Simulation summary

Compound & Space group & Case & Method & Calculated band gap [eV] & experiment \\
\hline
Rb5AuI4 & I4/mmm & on the lattice of Cs5AuI4 & TASK & 5.23 & - \\
β-HgS & - & - & HISS & 0.78 & HgS (F-43m): optical gap 0.54 eV (film, absorption edge from transmission and reflection) \\
tetragonal AlBAs2 & #115 & +1.5% biaxial strain in the (001) plane & HSE06 hybrid DFT & 1.17 & - \\
monoclinic Pb2Zn2STe2Se & #6 & - & r2SCAN+SOC & 0.69 & - \\
wolframite-type MgWO4 & - & - & HSE06 hybrid DFT & 4.95 & band gap 4.06 eV (wolframite, monoclinic) \\
RbCdSbBr6 & P312 & - & OFR2 & 3.04 & - \\
orthorhombic In4AlPAs4 & #44 & - & HSE06 hybrid DFT & 0.94 & - \\
monoclinic YCuSnSe2S & #9 & +1.2% biaxial strain in the (100) plane & DFT (PBEsol) & 1.01 & - \\